DFT results

## Nb₂PdTe₆, 2D slab, strained -1.5% along both in-plane axes
r2SCAN meta-GGA results
density of states within about 0.2 eV of the Fermi level: 0.252 states/eV per atom
energy relative to the unstrained cell: 4.182 meV/atom
mean in-plane stress, positive in tension: -1.024 N/m

## ordered PdSe₀.₅Te₀.₅ [P6̄m2]
DFT (PBE) results
formation energy: -0.3 eV per atom

## Mo₂WNb [P2/m], +2% (001) biaxial strain
DFT-LDA results
density of states within about 0.2 eV of the Fermi level: 0.479 states/eV per atom
mean Fermi velocity: 7.215 10⁵ m/s
energy relative to the unstrained cell: 16.25 meV/atom
mean in-plane stress, positive in tension: 8.106 GPa

## ordered Hf₀.₅Ti₀.₅C [P4/mmm]
DFT (PBEsol) results
lattice constant a: 3.164 Å
lattice constant c: 4.459 Å
density: 9.315 g/cm³
mean distance to the nearest neighbour: 2.229 Å

## RuZrPb₂O₆ [P4mm], at 8 GPa
r2SCAN meta-GGA results
volume: 13 Å³ per atom

## ZrHf₂Se₅Te [Cm], -1.5% (100) biaxial strain
PBE+D3(BJ) results
energy relative to the unstrained cell: 2.641 meV/atom
mean in-plane stress, positive in tension: -1.050 GPa

## MoWS₂Se₂ [P6̄m2], -1% (0001) biaxial strain
r²SCAN+D3(BJ)-ATM results
calculated band gap: 1.2 eV
measured: MoWS2Se2 (alloy, P63/mmc): optical gap 1.74 eV (nanostructure, UV-Vis absorbance)

## Sc₂ZnO₄ spinel, -1% (001) biaxial strain
B3LYP results
calculated smallest direct gap: 5.224 eV

## Co₂Ta₉S₆ [P6̄2m], ε_biax = +1.5% in the (0001) plane, all other strains zero
DFT (PBE) results
mean distance to the nearest neighbour: 2.473 Å
shortest distance from Ta to its first shell of neighbours: 2.431 Å
longest distance from Ta to its first shell of neighbours: 2.573 Å

## CrVW₂N₄ [Pmm2], +2% axial strain in the [100] direction
MACE-MPA-0 (machine-learned potential) results
energy relative to the unstrained cell: 4.887 meV/atom
uniaxial stress, positive in tension: 8.252 GPa

## Cd₂SeSO₈ [Amm2], +0.8% (001) biaxial strain
DFT (PBE) results
longest distance from Se to its first shell of neighbours: 1.696 Å
strain normal to the (001) plane: -0.752 %

## ZrGeSi [Fdd2], at 1.5 GPa
r2SCAN meta-GGA results
density of states within about 0.2 eV of the Fermi level: 0.302 states/eV per atom